Zr₃Te in I4̄ by r2SCAN → cell volume per atom 23 A^3/atom
AuCd5 in P-62m, no spin by r2SCAN → cell volume per atom 20 A^3/atom
TiV₇ in R3̄m by r2SCAN → cell volume per atom 14 A^3/atom
SmCrB₄ in Pbam by r²SCAN+rVV10 → cell volume per atom 10 A^3/atom
ScGeTe₃ in P2₁/m by r²SCAN+rVV10 → cell volume per atom 30 A^3/atom
Sr3Co(CN)3 in P63/m by r2SCAN → cell volume per atom 18 A^3/atom
Na₂Ca₃Si₃O₁₀ in C2/c by r2SCAN → cell volume per atom 13 A^3/atom; vs lab value: volume 13.76 Å³/atom (diffraction)
YCu₉Sn₂ in P4/mbm by r2SCAN → cell volume per atom 14 A^3/atom
Gd2SiO5 in Pnma by r2SCAN → cell volume per atom 13 A^3/atom
Ca₇Pb₃O₂ in Cmmm by r2SCAN → cell volume per atom 24 A^3/atom
Zr₃GaC in Cmcm by r2SCAN → cell volume per atom 18 A^3/atom
PtSbTe in P2₁3 by r2SCAN → cell volume per atom 24 A^3/atom